Calculated properties

Holes in Ag2CdGeS4 in Pna21 was studied in r2SCAN with spin–orbit coupling (remark: The undoped crystal's own electrons and holes change the coefficient by 10 μV/K or more up to 10¹⁸ per cm³ at 900 K, and the second set's often at heavier doping and lower temperature too. Those values hang on the gap, and on giving electrons and holes the same relaxation time. r2SCAN usually makes a gap too narrow. HSE06 gives these bands a gap of 2.00 eV), where its thermopower S with 1e+18 carriers/cm³ at 600 K equals 708 μV/K, its thermopower S with 1e+19 carriers/cm³ at 600 K equals 510 μV/K, its thermopower S with 1e+20 carriers/cm³ at 600 K equals 315 μV/K and its thermopower S with 1e+21 carriers/cm³ at 600 K equals 139 μV/K. Within r²SCAN, Ti3Cu3O in Fd-3m is found to have a ZPE-induced relative change in equilibrium volume of 0.55 % of volume, a 300 K volume of 12.57 Å³/atom, a density at 300 K of 6.61 g cm⁻³, a bulk modulus without zero-point or thermal effects of 167 GPa, a bulk modulus K at T = 0 K of 163 GPa and a bulk modulus K at T = 300 K of 160 GPa. As measured, Ti3Cu3O (Fd-3m) has a volume of 12.68 Å³/atom (diffraction).